Simulation summary

Within DFT-HSE06, indium(I) sulfide (Cmcm) (-4.5% biaxial strain in the (001) plane) is found to have a calculated band gap of 0.00 eV.
Within DFT-HSE06, Au4 Hf1 (I4/m) is found to have a calculated band gap of 0.00 eV.
Ge1 In2 Mg1 N4 (I-42m) (-1% biaxial strain in the (100) plane) was studied in MS1, where its calculated band gap equals 1.02 eV.
Within PBE0, In5Ga2P7 (R3m) is found to have a calculated band gap of 2.08 eV.
Ga1 La1 Ni4 (Cmmm) was studied in LAK, where its calculated band gap equals 0.00 eV.
Au1 Ga6 La1 (P4/mmm) (-1% biaxial strain in the (100) plane) was studied in r2SCAN-L, where its calculated band gap equals 0.00 eV.
Within WC, Cd1 Te4 Zn3 (R3m) (+1.5% uniaxial strain along [11-20]) is found to have a calculated band gap of 0.95 eV.
Within DFT-r2SCAN, Hf6ZnAg5 (Cmm2) is found to have a calculated band gap of 0.00 eV.
RbScSe2 (R-3m) was studied in r2SCANh, where its calculated band gap equals 2.32 eV.
Ga1 O1 P1 Sr1 (P3m1) (on the lattice of BaGaPO) was studied in SCAN, where its calculated band gap equals 1.84 eV.
Ag1 Au3 Zn4 (R-3m) was studied in DFT-r2SCAN, where its calculated band gap equals 0.00 eV.
Within DFT-HSE06, Cu2 Ge1 Te4 Zn1 (I-42m) (-4.5% uniaxial strain along [110], other dimensions held) is found to have a calculated band gap of 0.20 eV.
Within DFT-HSE06, Pb2ScTaO6 (P4/mmm) (on the lattice of Pb2AlTaO6) is found to have a calculated band gap of 2.77 eV.
As measured, LaZnAsO (tetragonal ZrCuSiAs-type, P4/nmm) has a band gap of 1.5 eV (quoted from earlier work). Within DFT-r2SCAN, LaZnAsO (R-3m) is found to have a calculated band gap of 1.25 eV.
Within DFT-r2SCAN, Ca1 P2 Rh1 Ru1 (I-4m2) is found to have a calculated band gap of 0.00 eV.
Within HSEsol, Ge1 N2 Na2 (I4/mmm) (+1.5% biaxial strain in the (100) plane, other dimensions held) is found to have a calculated band gap of 1.37 eV.
Within GW (G₀W₀@HSE06), Al1 Ba2 Bi1 O6 (Fm-3m) is found to have a calculated band gap of 2.04 eV.
Al4 As5 Sc1 (I-4) was studied in DFT-HSE06, where its calculated band gap equals 2.31 eV.
Ge2 O3 (R-3) was studied in DFT-HSE06, where its calculated band gap equals 3.89 eV.
Cd2 Mg1 Se1 Te2 (C2) was studied in DFT-HSE06, where its calculated band gap equals 1.28 eV.
Ge1 Sc2 (P6<sub>3</sub>/mmc) was studied in DFT-HSE06, where its calculated band gap equals 0.00 eV.
Cs2 Hf1 Li2 Se4 (C222) was studied in DFT (LDA), where its calculated band gap equals 2.51 eV.
Cd4 Sn1 Te5 (I4/mmm) was studied in DFT (LDA), where its calculated band gap equals 0.00 eV.
Within sX-LDA, F2 O1 Se2 Sr2 Zn2 (I4/mmm) (on the lattice of Ba2Zn2OSe2F2) is found to have a calculated band gap of 2.91 eV.
Within r2SCAN+D3(BJ), TeP2O6F2 (P-3) (+1% biaxial strain in the (0001) plane) is found to have a calculated band gap of 4.17 eV.
Ga1 Si1 Ti1 (Cmcm) (+1.6% uniaxial strain along [010], other dimensions held) was studied in r2SCAN+SOC, where its calculated band gap equals 0.00 eV.
Within LDA (VWN), P1 S1 Ti1 (P4/nmm) is found to have a calculated band gap of 0.00 eV.
tellurium disulfide (C2) (at 1 GPa) was studied in HLE17, where its calculated band gap equals 1.48 eV.
Lu4 S1 Te5 (Pm) was studied in DFT-PBEsol, where its calculated band gap equals 0.51 eV.
Within DD-r2SCANH, Cd1 Ga4 P4 Se1 (R3m) (+0.5% uniaxial strain along [0001]) is found to have a calculated band gap of 2.27 eV.
Ca1 Cl1 In1 S1 (R3m) was studied in DFT (LDA), where its calculated band gap equals 2.04 eV.
Within HSE12s+SOC, SrAuPtSi2 (I-4m2) (on the lattice of SrAuCuSi2) is found to have a calculated band gap of 0.00 eV.